Formula; Space group; Case; Functional; Remark; Ionization potential [eV]; experiment
AgP2 (silver diphosphide); P21/c; (001)-oriented surface, 10.7 Å film; PBEsol; -; 5.14; -
(11-20)-oriented Al1 Ga1 N1 P1 surface; R3m; 5.3 Å film; PBE; -; 5.27; -
AlN (aluminum nitride); Fm-3m; (110)-oriented surface, 7.2 Å film; PBEsol; -; 4.54; AlN (P63mc): ionisation energy 9.5 eV (air-exposed epitaxial film, unchanged after sputter and anneal, synchrotron ARUPS)
In3GaSe3S; Cm; sheet, 1 layer; HSE06@PBE; -; 6.44; -
W2MoS5Se; Cm; sheet, 1 layer; r2SCAN+D3(BJ); doubtful; 5.73; -
(100)-oriented ordered NaCl0.2Br0.8 surface; I4/mmm; 8.4 Å film; PBE; -; 6.00; -
WSeTe; P-3m1; sheet, 3 layers; HSE06@PBE; doubtful; 4.92; -
wurtzite AgBr; P63mc; (11-20) surface, 8.7 Å film; LDA; -; 6.55; AgBr (Fm-3m): ionisation energy 6 eV (photoemission threshold)
(010)-oriented double perovskite LiLa2RuO6 surface; -; 11.6 Å film; r2SCAN+D3(BJ)-ATM; not the ground state; 5.51; -
(010)-oriented Al2 As3 Ga1 In3 P3 surface; Cm; 18.4 Å film; PBE0@PBE; -; 5.93; -
SnGe2N4; P21/m; (010) surface, 6.4 Å film; PBE; -; 6.00; -
(11-20)-oriented ordered Cd0.5Hg0.5Se0.5Te0.5 surface; R3m; 8.9 Å film; rev-vdW-DF2; -; 5.31; -
(010)-oriented Hg2 Te3 Zn1 surface; Imm2; 20.6 Å film; PBEsol; -; 4.97; -
2H-tungsten disulfide; -; freestanding sheet, 1 layer; HSE06@PBE; -; 5.88; WS2 (R3m): ionisation energy 5.74 eV (film, 1 layer)
zinc-blende GaP; F-43m; (110) surface, 15.4 Å film; PBEsol; -; 5.29; ionisation energy 6.01 eV ((110) face)
(11-20)-oriented H1 Se1 Y1 surface; P-6m2; 9.5 Å film; HSE06@PBE; -; 5.25; -
Bi2Te3; R-3m; sheet, 2 layers; optB86b-vdW; -; 5.12; Bi2Te3 (R-3m): ionisation energy 5.3 eV (photoemission threshold)
In1 S2 Sb3 Se3 Te1; -; freestanding sheet; PBE+D3; doubtful; 5.31; -
HfSiC2; P3m1; (11-20) surface, 8.2 Å film; PBEsol; -; 3.70; -
MoSSe; Cm; sheet, 3 layers; PBE+D3(BJ); doubtful; 5.13; -
Zn2SeTe; P3m1; (11-20) surface, 10.3 Å film; SCAN; -; 5.56; -
ordered In0.5Ga0.5Se0.5Te0.5; P3m1; freestanding sheet, 1 layer; HSE06@PBE; doubtful; 5.80; -
wurtzite GaN; P63mc; (10-10) surface, 11.2 Å film; PBEsol; -; 5.76; "GaN (P63mc): ionisation energy 7.5 eV (p-type; sum of electron affinity and band gap)"
ordered Zr0.5Ti0.5O2; -; (100)-cut slab, about 10 Å thick, with S for the outermost O; r2SCAN; -; 7.49; -
CrSBr (chromium sulfide bromide); Pmmn; freestanding sheet, 2 layers; LDA; -; 5.80; -
4H-SiC; P63mc; (10-10) surface, 8.0 Å film, hydrogen-capped; PBE; -; 4.99; -
low cristobalite (silica); -; (001)-oriented surface, 5.3 Å film; PBEsol; -; 7.79; SiO2 (amorphous): ionisation energy 9.4 eV
(11-20)-oriented S2 Tl1 Y1 surface; R-3m; 5.9 Å film; r2SCAN; -; 4.40; -
BN; P-6m2; sheet, 2 layers; r2SCAN; doubtful; 6.09; -
(100)-oriented beta-NaFeO2-type zinc germanium nitride surface; -; 13.8 Å film; PBE+D3(BJ); -; 5.45; -
(100)-oriented C1 Cl2 N2 Sr2 surface; C2/m; 14.3 Å film; revPBE; -; 4.40; -
(110)-oriented cubic aluminum phosphide surface; -; 7.8 Å film; LDA; -; 5.93; -